{"compound": "tin(II) selenide", "space_group": "I4/m", "expt.": "SnSe (orthorhombic (GeS-type, Pnma)): band gap = 0.89 eV (single crystal, 300 K, optical absorption)", "method": "RS-DDH", "calculated bandgap [eV]": 1.0}
{"compound": "Cd6STe5", "space_group": "C2/m", "method": "MACE-MPA-0 (machine-learned potential)", "lowest ω_opt(Γ) (< 0 if imaginary) [cm-1]": -43.11}
{"compound": "Nb2VAu2 intermetallic", "space_group": "I4/mmm", "method": "r²SCAN", "ρ0 × λ (∥ c) [10⁻¹⁶ Ω m²]": 16.07}
{"compound": "SnPbGe7Si", "space_group": "Cm", "method": "r²SCAN", "E_form [eV/atom]": 0.1}
{"compound": "Ru3IrGa4 intermetallic", "space_group": "Im-3m", "method": "r²SCAN", "density [g/cm³]": 11.84, "average distance from each atom to its closest neighbor [angstrom]": 2.603, "cell parameter a [angstrom]": 6.010, "mean Ir–neighbor distance (8 nearest neighbors) [angstrom]": 2.603, "mean Ru–neighbor distance (8 nearest neighbors) [angstrom]": 2.603}
{"compound": "CaCuPtSi2 (calcium copper platinum silicide)", "space_group": "I-4m2", "method": "HSEsol", "V/N [Å^3/atom]": 16}
{"compound": "Al6PAs4Sb", "space_group": "P3m1", "method": "HSE", "E_form [eV/atom]": -0.6}
{"compound": "In2PdClBr3", "space_group": "Amm2", "method": "GGA-PBEsol", "V/N [Å^3/atom]": 31}
{"compound": "Ca2In2O5 (calcium indium oxide)", "space_group": "I-42m", "method": "r²SCAN", "static εr": 11}
{"compound": "CsAg2F3 (cesium silver fluoride)", "space_group": "Immm", "method": "WC", "E_form [eV/atom]": -1.7}
{"compound": "CrB-type YGe", "space_group": "Cmcm", "method": "MS-B86bl", "average DOS within approximately ±0.2 eV of the Fermi level [states/eV per atom]": 0.480, "average band velocity magnitude at EF [10⁵ m/s]": 4.835}
{"compound": "AgCuGa2TeS3", "space_group": "Cm", "method": "r²SCAN", "remark": "doubtful", "orientationally averaged effective hole mass (harmonic average) [m_0]": 0.373}
{"compound": "NaInS2 (sodium indium sulfide)", "space_group": "I-42d", "method": "HSE", "electron band mass [m_0]": 0.30}
{"compound": "CaCl2-type ruthenium oxide", "method": "LDA", "average DOS within approximately ±0.4 eV of the Fermi level [states/eV per atom]": 0.703}
{"compound": "H2HgNCl", "space_group": "Pmma", "system": "-1% uniaxial strain along [010]", "method": "MACE-MPA-0+D3(BJ) (machine-learned potential)", "total energy per atom referenced to zero strain [meV atom⁻¹]": 0.121, "axial stress under uniaxial loading (tensile positive) [GPa]": -0.246}
{"compound": "Ta2Ni4Al3Ge3", "space_group": "I4/mmm", "method": "SCAN+rVV10", "average DOS within approximately ±0.4 eV of the Fermi level [states/eV per atom]": 0.292, "mixing enthalpy with respect to P4/mmm TaNi2Al3 and P4/mmm TaNi2Ge3 [meV atom⁻¹]": -50.70}
{"compound": "Y2AsTe", "space_group": "R3m", "method": "r²SCAN", "average DOS within approximately ±0.2 eV of the Fermi level [states/eV per atom]": 0.502, "average band velocity magnitude at EF [10⁵ m/s]": 3.901, "direction-averaged ωp [eV]": 2.945, "ab-plane unscreened plasma frequency [eV]": 3.491, "free-carrier plasma energy in the c direction [eV]": 1.279, "ρ × λ (directional average) [10⁻¹⁶ Ω m²]": 24.49}
{"compound": "Ta2P", "space_group": "P-62m", "method": "WC", "average DOS within approximately ±0.2 eV of the Fermi level [states/eV per atom]": 0.470}
{"compound": "SiSn", "space_group": "P3m1", "method": "r²SCAN", "average DOS within approximately ±0.2 eV of the Fermi level [states/eV per atom]": 0.151}
{"compound": "Sc2Se (scandium selenide)", "space_group": "P4/nmm", "system": "same cell size and shape as Sc2S", "method": "r²SCAN", "lowest ω_opt(Γ) (< 0 if imaginary) [cm-1]": 97.21}
{"compound": "B7NAs6", "space_group": "R3", "method": "GGA-PBEsol", "Debye temperature (elastic) [K]": 738.5}
{"compound": "W2AlC (tungsten aluminum carbide)", "space_group": "P6_3/mmc", "method": "GGA-PBEsol", "room-temperature resistivity [μΩ-cm]": 30}
{"compound": "LaYRu2Ge2Si4", "space_group": "Amm2", "method": "GGA-PBEsol", "V/N [Å^3/atom]": 18}
{"compound": "Na3HF2", "space_group": "Immm", "system": "+1.6% strain along [001], no Poisson relaxation", "method": "GGA-PBEsol", "calculated direct band gap [eV]": 5.136}